Computed values

## S2 Se1 Sr2 Te1 (space group #6)
HSE06+D3(BJ) results
calculated band gap: 0.0 eV

## Co1 Cu3 Ni4 (space group #65)
PET-OMat-S (machine-learned potential) results
bulk modulus: 180 GPa

## Ba1 Cu2 P2 (space group #139)
r2SCAN results
volume: 19 Å³/atom

## Hg3 Mg2 S1 Se1 Te3 (space group #20)
HSE06 results
mean electron mass: 0.11 m_e

## Fe2Pd3Ni3 (space group Pm), -0.75% biaxial strain in the (001) plane
PET-OMat-S (machine-learned potential) results
volume: 13 Å³/atom

## S3 Se1 Te4 V4 (space group #8)
rev-vdW-DF2 results
calculated band gap: 0.0 eV

## B19 TiPt (space group #51)
PBEsol results
remark: doubtful: two programs disagree under PBEsol
refractive index at 589 nm: 3.368

## Ir4 Pd3 V1 (space group #139)
PET-OMat-S (machine-learned potential) results
remark: without LO-TO splitting
top optical phonon: 229 cm-1

## Ag1 Cd1 Cu1 Se2 Sn1 Te2 (space group #1)
TASK results
calculated band gap: 0.4 eV

## Hf1 Ni2 Y1 (space group #123)
RPA@r²SCAN results
energy of formation: -0.4 eV/atom

## Al2 La1 Lu1 O6 (space group #164), P = 15 GPa
HSE06 results
calculated band gap: 5.5 eV

## Ga1 Ni1 Sc1 (space group #189), ε_[1-100] = +3%, uniaxial
r2SCAN results
density of states within about 0.2 eV of the Fermi level: 0.723 states/eV per atom
uniaxial stress, positive in tension: 3.311 GPa

## Al1 Ir6 Y2 (space group #12)
PBEsol results
volume: 17 Å³/atom

## Na2 O3 Pt1 (space group #12)
CAM-B3LYP results
calculated band gap: 6.4 eV

## Ag2 S3 Sn1 Te1 Zn1 (space group #8), [100], [010] shear strain component = +4.5%
MACE-MPA-0 (machine-learned potential) results
energy relative to the unstrained cell: 1.013 meV/atom
shear stress: 0.283 GPa

## AgCuSnTe3 (space group P21/m), +1.6% uniaxial strain along [100]
HLE17 results
density of states within about 0.4 eV of the Fermi level: 0.530 states/eV per atom

## Ce1 Ir2 P2 (space group #139)
PBEsol results
density of states within about 0.2 eV of the Fermi level: 1.002 states/eV per atom

## strontium hexafluorotitanate (space group #225)
PBEsol results
remark: doubtful
mean electron mass: 4.96 m_e

## Li1 Se2 Ti1 (space group #164), P = 4 GPa
LDA results
volume: 16 Å³/atom

## NiAs-type chromium(II) sulfide, with the lattice vectors of NbS
r²SCAN+rVV10 results
net moment: 1.9 μB/atom

## Cu2HgSnSSe3 (space group Amm2)
r2SCAN results
density: 6.187 g/cm³
mean distance to the nearest neighbour: 2.396 Å
lattice constant a: 8.323 Å
lattice constant b: 8.127 Å
lattice constant c: 11.35 Å

## Hg6 S5 Te1 (space group #146)
HLE17 results
calculated band gap: 0.2 eV

## Ge2 Nb1 Ru4 Si2 Zr2 (space group #71)
optB88-vdW results
remark: doubtful: it includes the strain energy of another functional's geometry
energy of formation: -0.5 eV/atom

## Fe1 V1 (space group #123)
LDA results
density of states within about 0.2 eV of the Fermi level: 1.521 states/eV per atom
mean Fermi velocity: 2.555 10⁵ m/s
spin polarisation near the Fermi level: 55.23 %
largest spin moment on one atom: 0.668 μB
experimental value: Fe1 V1 (CsCl type, ordered, Pm-3m): ordered moment 1.14 μB (for Fe, approximate, derived from sublattice moments of 80% ordered sample)

## Cs1 Hg4 K1 Na2 P4 (space group #107)
M06-SX results
calculated band gap: 0.4 eV

## iron trigallide (space group #136)
HSE06 results
volume: 15 Å³/atom
experimental value: volume 16.12 Å³/atom (diffraction)

## SrFe2HfO6 (space group P-6m2)
rMS-RPBEl results
net moment: 1.0 μB/atom

## Ag3 Mn1 Sc3 Se8 (space group #166)
LDA results
density of states within about 0.4 eV of the Fermi level: 0.270 states/eV per atom
spin polarisation near the Fermi level: 5.95 %
largest spin moment on one atom: 3.042 μB

## Ga1 Pu1 (space group #166)
LDA results
remark: not the ground state; doubtful: it relaxed to a cell whose proportions differ from the given one's by over 8%
net moment: 0.4 μB/atom

## calcium tellurate (space group #88)
PBEsol results
elastic constant C33: 128.6 GPa
elastic constant C44: 24.56 GPa
Poisson's ratio (Hill average): 0.335
longitudinal speed of sound in a polycrystal: 5.066 km/s
transverse speed of sound in a polycrystal: 2.524 km/s
elastic Debye temperature: 358.6 K

## ZrSn2PtSe8 (space group P2/m), at 2 GPa
HSE06+D3 results
longest distance from Se to its first shell of neighbours: 2.698 Å
change in volume: -7.280 %

## Cd1 Mg1 Pb2 Se6 Sn2 (space group #5), -1.5% biaxial (010) strain at constant perpendicular cell length
HSE06 results
calculated band gap: 0.5 eV